First-principles data

* ordered Mg0.6Zn0.4O (110) [No. 139], t_film = 8.5 Å: B3LYP theoretical smallest direct gap 4.507 eV
* Sr2ZrTiO6 [No. 225]: DFT-LDA mean electronic relative permittivity 5.304, long-wavelength refractive index (mean over directions) 2.303, birefringence (extraordinary less ordinary index) 0.000
* AgInSSe [No. 160], Bi_S, 1 in every 7 substituted: DFT (PBEsol) lattice constant a 3.907 Å, lattice constant c 19.06 Å, mean distance from the doped site to its 6 nearest neighbours 2.921 Å, change in volume per atom 2.942 %
* GeSi5C5Sn [No. 156], Ga_Si (site 1 of 5), 1 in every 20 substituted: DFT (PBE) density of states within about 0.4 eV of the Fermi level 0.093 states/eV per atom
* hcp Cu (11-20), t_film = 6.4 Å: DFT (PBE) surface energy 1.52 J/m2 [experimental value: Cu (Fm-3m): mean surface energy = 1.7 J/m² (approximate, solid-vapour)]
* HfSiC2 (11-20) [No. 160], t_film = 8.3 Å: DFT (PBE) ionization potential 3.76 eV
* rock-salt PbSe (110), t_film = 8.8 Å: DFT (r2SCAN) ionization potential 4.78 eV
* Hf3Se5S [P31m]: hybrid DFT (HSE06) theoretical band gap 1.06 eV
* delta-TiH2 [Fm-3m], (111) surface, 10.2 Å film: DFT (PBE) surface energy 1.29 J/m2
* Ni2Ge (001) [No. 62], t_film = 10.9 Å: DFT (PBE) density of states within about 0.2 eV of the Fermi level 0.540 states/eV per atom
* PbPd2As2 (100) [No. 129], t_film = 4.4 Å: DFT (PBE) density of states within about 0.2 eV of the Fermi level 0.465 states/eV per atom
* ordered Cd0.25Zn0.75O [No. 156], Zn_Cd^{0}, 32-site supercell, all Δμ = 0 relative to the elemental phases: DFT-LDA (remark: doubtful: it includes the strain energy of another functional's geometry) formation energy -0.84 eV
* Sn2PbSi [No. 11], Sb_Pb, 1 in every 8 substituted: DFT (PBEsol) density of states within about 0.4 eV of the Fermi level 0.172 states/eV per atom
* Sn4S3Se4Te [No. 156], As_S (site 2 of 3), 11.1% As doping: rev-vdW-DF2 density of states within about 0.4 eV of the Fermi level 0.319 states/eV per atom
* ordered GaP0.8As0.2 (11-20) [No. 160], t_film = 3.9 Å: DFT (r2SCAN) ionization potential 5.77 eV
* Ga2NAs (11-20) [No. 160], t_film = 7.1 Å: DFT (PBEsol) electron affinity 4.41 eV
* wurtzite GaAs (11-20), t_film = 12.0 Å: HSE06@PBE theoretical band gap 1.71 eV [experimental value: bulk GaAs (sphalerite, F-43m): band gap = 1.43 eV (at Γ)]
* VB (110) [No. 225], t_film = 6.1 Å: DFT (PBE) surface energy 3.97 J/m2
* low cristobalite (SiO2), (100) face, t_film = 5.0 Å: DFT (PBE) surface energy 0.67 J/m2 [experimental value: SiO2 (phase not stated): mean surface energy = 0.287 J/m² (surface free energy in vacuo)]
* W2MoSi6, (001) film, about 10 Å thick ({100} on the underlying tetragonal axes), with Ta for the outermost W: DFT (PBEsol) density of states within about 0.2 eV of the Fermi level 0.447 states/eV per atom
* Sn2GeSe6 [No. 162], 2D sheet, 2L: r2SCAN+rVV10 ionization potential 6.17 eV
* Si4GeCSn2 [No. 8]: MS2 density of states within about 0.4 eV of the Fermi level 0.094 states/eV per atom
* BiSbSe2Te [No. 160]: PBE+D3 theoretical band gap 0.54 eV [experimental value: BiSbSe2Te (alloy, R-3m): band gap = 0.16 eV (300 K, onset of infrared transmittance)]
* LuNiP [F-43m], (110) surface, 4.1 Å film: DFT (PBEsol) theoretical smallest direct gap 0.268 eV
* MoCu2Al (110) [No. 123], t_film = 3.9 Å: DFT-LDA density of states within about 0.2 eV of the Fermi level 0.608 states/eV per atom
* NbMoTe4 [No. 187], V_Nb^{0}, 24-site supercell, all Δμ = 0 relative to the elemental phases: rVV10 formation energy 2.18 eV
* Y2O2Te [No. 139], V_Te^{0}, 25-site supercell, all Δμ = 0 relative to the elemental phases: DFT (r2SCAN) formation energy 3.91 eV
* Zn2Mn3O8 [P63mc], neutral O vacancy (next to 2 Mn and 1 Zn), 26-atom cell: DFT (PBEsol) (remark: doubtful: the moment doesn't fit the electron count, so bands are partly filled on this k-mesh) net spin moment of the cell 18.76 μB, largest spin moment on one atom 2.723 μB
* α-Na2MgPb (10-10), t_film = 4.5 Å: DFT (PBE) ionization potential 2.65 eV
* TaNbS8 [P422]: DFT (r2SCAN) density 4.671 g/cm³, mean distance to the nearest neighbour 2.246 Å, lattice constant a 5.533 Å, lattice constant c 6.160 Å, mean distance from Ta to its 8 nearest neighbours 2.561 Å, mean distance from Nb to its 8 nearest neighbours 2.569 Å
* SnSeTe [No. 156], 2D sheet, 2L: DFT-LDA density of states within about 0.2 eV of the Fermi level 0.349 states/eV per atom
* ordered Ga0.5Al0.5N [No. 156], (0001) biaxial strain, ε_∥ = +0.5%: DFT (PBEsol) lattice constant a 3.162 Å, lattice constant c 5.083 Å